First-principles data

formula  space group  method  mean atomic volume [A^3/atom]  expt.
titania (TiO₂)  Pnma  Buckingham (force field)  17  TiO2 (P42/mnm): volume = 10.41 Å³/atom (diffraction)
Sr2CrWO6  Fm-3m  PET-OMat-S (machine-learned potential)  13  -